First-principles data

Experimentally, unstrained CeO2 (Fm-3m) has a density of 7.3 g/cm³ (approximate). We ran DFT (r2SCAN) on ceria (CeO2) (Fm-3m) (+0.75% biaxial strain in the (001) plane) and found that its density is 7.045 g/cm³, its mean distance to the nearest neighbour is 2.362 Å, its shortest distance from Ce to its first shell of neighbours is 2.362 Å, its longest distance from Ce to its first shell of neighbours is 2.362 Å and its strain normal to the (001) plane is -0.430 %. When WNbAlC (P-6m2) is calculated with DFT (PBEsol) (remark: without LO-TO splitting), the highest zone-center phonon frequency is 672 cm⁻¹. We ran WC on KYO2 (R-3m) and found that its mean electron effective mass is 0.69 electron masses. Experimentally, Na (Im-3m) has a volume of 37.71 Å³/atom (5 K, diffraction). When Na (Im-3m) is calculated with DFT (PBEsol), the volume is 36.3 Å³ per atom.